Calculated properties

crystal, symmetry, system, method, remark, result, observed
ordered Si0.5Ge0.5, Imm2, "neutral Ge vacancy (V_Ge), under +1.2% of biaxial strain in the (110) plane, 32-atom cell", PBEsol, -, average outward breathing displacement of the defect's nearest neighbours -0.364 Å; maximum change in position of a host atom 0.516 Å, -
MgCdTiSnO6, R3, -, PBE, -, V/N 12.2 A^3/atom, -
Sn2Si2CGe3, Pm, -, PBEsol, -, N(E) within ~0.4 eV of EF 0.084 states/eV per atom; modulus of rigidity (Hill average) 49.32 GPa; VRH-averaged elastic modulus E 122.4 GPa; ν_VRH 0.241; Vickers hardness (empirical model) 7.448 GPa, -
Rb2AgInCl6 double perovskite, Fm-3m, -, revPBE+D3(BJ), -, V/N 28.6 A^3/atom, -
ordered Ba0.5Sr0.5NbO3, P4/mmm, "neutral O vacancy (V_O) (site 2 of 3), 30-atom cell", PBE, -, average outward breathing displacement of the defect's nearest neighbours -0.049 Å; maximum change in position of a host atom 0.090 Å, -
marcasite CrSb2, -, "(001) face, 4.7 Å film", r2SCAN, not the ground state, work function 4.19 eV, -
α-Bi2Pd, C2/m, "(001) face, 11.2 Å film", r2SCAN, doubtful, N(E) within ~0.2 eV of EF 0.480 states/eV per atom, -
Si3H, -, "nanosheet, with Cl for the outermost H", r2SCAN, -, electron affinity 4.78 eV, -
Ga2AlP2Sb, P3m1, "Ge dopant on a P site (Ge_P) (next to 1 Al and 3 Ga), 1 in 8", PBE, -, ΔE_sub 0.99 eV, -
Chevrel-phase Mo6SnS8, -, -, PBE, -, a-axis length 9.263 Å; c-axis lattice parameter 11.45 Å, "a = 9.206, c = 11.364 Å (diffraction)"
ordered Al0.5Ga0.5P, P-4m2, -, r2SCAN, -, ΔE_mix vs. F-43m AlP and F-43m GaP 3.641 meV atom⁻¹, -
ZrTiN2, Pmmn, "(010) surface, 8.8 Å film", r2SCAN+rVV10, -, work function 2.34 eV, -
RuIr, R-3m, "(11-20) surface, 6.7 Å film", rev-vdW-DF2, -, work function 4.78 eV, -
BiSb3Se2Te4, Cm, "sheet, 2 layers", PBE+D3(BJ), -, calculated electronic band gap 0.40 eV, -
Al3BN4, Cm, -, PBE+D3(BJ), -, V/N 9.3 A^3/atom, -
Be3Cu, C2/m, "(001) face, 6.4 Å film", PBEsol, -, work function 4.23 eV, -
Bi2Se3, Pnma, "(100) face, 5.8 Å film", LDA, -, average distance from each atom to its closest neighbor 2.726 Å; separation of the film's two opposite outermost atomic planes 5.370 Å; shortest interatomic distance d_min 2.655 Å, -
AlB3Sb2As2, Pm, -, PBEsol, -, V/N 18.3 A^3/atom, -
Cs3P2Br7Cl2, Cm, -, SevenNet-0 (machine-learned potential), -, heat of formation -1.15 eV/atom, -
HfSi2C3, Cmc2_1, "(110) face, 5.0 Å film", r2SCAN, -, electron affinity 2.39 eV, -
Ti4MoN5, C2/m, -, PET-MAD-S 1.6 (machine-learned potential), without LO-TO splitting, ω_max(Γ) 598 1/cm, -
W3GeSi5, Fmm2, "(010) face, 20.5 Å film", PBEsol, -, γ_surf 2.59 J m⁻², -
ordered PbS0.5Se0.5, P3m1, "(11-20) face, 7.6 Å film", PBEsol, -, average distance from each atom to its closest neighbor 2.731 Å; separation of the film's two opposite outermost atomic planes 5.096 Å; shortest interatomic distance d_min 2.657 Å, -
GeSi2N4, Pm, "C dopant on a N site (C_N) (site 4 of 8), 1 in 16", PBE, -, a-axis length 7.831 Å; unit-cell parameter b 3.005 Å; c-axis lattice parameter 7.853 Å; mean dopant-site bond length (CN = 3) 1.838 Å; relative change in volume per atom 1.236 %, -